Crystal; Symmetry; System; Method; Remark; Calculated minimum direct band gap [eV]; lab value
ZrPtS4; P2/m; -; GW (G0W0 from LDA); doubtful: the step to a band edge, which was taken from another method's bands, may not hold here; 1.242; -
NaInTe2; I4/mcm; at 1 GPa; PBE0; -; 2.135; -
Ge2ZrTiO6; Pmm2; -; HSEsol; -; 3.124; -
ordered TiSnS3.5Se0.5; P3m1; -; rev-vdW-DF2; doubtful: the gap is so narrow that the bands may be crossed or inverted; 0.205; -
Ag6GeCrS8; Pm; -1% biaxial strain in the (010) plane; HSE; -; 1.090; -
Li2HfWO6; C2; +1.6% uniaxial strain along [001], other dimensions held; HSE06@PBE; -; 5.360; -
SnZr3O8; Amm2; -; GGA-PBEsol; -; 3.103; -
stannic oxide (SnO2); P6_3mc; +3% biaxial strain in the (0001) plane; GW (G0W0 from PBE); -; 1.742; unstrained SnO2 (P42/mnm): band gap = 3.6 eV (300 K, optical)
Sr2AlTaO6; P4/mmm; -1% uniaxial strain along [100]; GGA-PBEsol; -; 1.710; -
germanium oxide (GeO2); Ima2; -; GGA-PBEsol; -; 3.782; GeO2 (rutile, P42/mnm): band gap = 4.6 eV (single crystal, spectroscopic ellipsometry)
ordered WSe0.25S1.75; R3m; -; HSE06@PBE; -; 2.068; -
GaBP2; R3m; -1.6% biaxial strain in the (0001) plane; r²SCAN+D3(BJ); -; 1.577; -